Simulation summary

Nb<sub>2</sub>Ru intermetallic (I4/mcm), same cell size and shape as Nb<sub>2</sub>Fe by HISS => mean density of states in a window of roughly ±0.2 eV centred on E<sub>F</sub> 0.630 states/eV per atom
ordered Sn<sub>2.5</sub>Si<sub>0.5</sub>N<sub>4</sub> (Pm) by MVS (remark: doubtful) => reciprocal of the direction-averaged inverse hole effective mass 1.618 m0
Sc<sub>2</sub>PdPtZn intermetallic (Cm) by rev-vdW-DF2 (remark: doubtful: it includes the strain energy of another functional's geometry) => enthalpy of mixing ΔH<sub>mix</sub> from the Immm end members Sc<sub>2</sub>Pd<sub>2</sub>Zn and Sc<sub>2</sub>Pt<sub>2</sub>Zn -6.13 meV per atom
ordered Cu<sub>2</sub>Sn<sub>0.5</sub>Si<sub>0.5</sub>S<sub>3</sub> (Cm) by GW (G₀W₀@r2SCAN) => calculated E<sub>g</sub> 0.81 eV; vs observed: Cu2Sn0.5Si0.5S3 (alloy, Cc): band gap 1.4 eV
YSc<sub>3</sub>Al<sub>4</sub>Pb<sub>4</sub> intermetallic (Cm) by r²SCAN => E<sub>form</sub> -0.33 eV per atom
LaIrAsO (P4/nmm) by vdW-DF-C09 => mean density of states in a window of roughly ±0.2 eV centred on E<sub>F</sub> 0.318 states/eV per atom
Nb<sub>2</sub>Ni intermetallic (I4/mcm) by MS-PBEl => mean density of states in a window of roughly ±0.4 eV centred on E<sub>F</sub> 1.022 states/eV per atom
MgYScHfO6 (R3), -3.6% biaxial strain in the (0001) plane by DD-r2SCANH => calculated minimum direct band gap 7.591 eV
Hf<sub>2</sub>ZnGa<sub>5</sub> intermetallic (Cmmm) by HSE06 => mean density of states in a window of roughly ±0.4 eV centred on E<sub>F</sub> 0.343 states/eV per atom, largest normal-mode wavenumber at the simulation cell's Brillouin-zone center 227.2 1/cm
A15 W, (110) biaxial strain, ε = -1.2% by GFN1-xTB (tight binding) => lowest q = 0 optical phonon frequency ν<sub>opt</sub> (minus sign if imaginary) 35.50 1/cm
ordered InP<sub>0.4</sub>As<sub>0.6</sub> (I-4m2) by GFN1-xTB (tight binding) => Voigt–Reuss–Hill shear modulus 17.52 GPa, polycrystalline Young's modulus (Hill) 47.78 GPa, C<sub>11</sub> 86.17 GPa, C<sub>12</sub> 38.66 GPa, C<sub>13</sub> 50.35 GPa, C<sub>33</sub> 75.39 GPa
InGa<sub>2</sub>N<sub>2</sub>Sb (Cm) by r²SCAN => mass density 5.848 g cm⁻³, average nearest-neighbor distance ⟨d<sub>NN</sub>⟩ 2.104 Å, a 16.12 Å, b-axis lattice constant 3.266 Å, c 8.780 Å, conventional unit cell angle β 96.93 °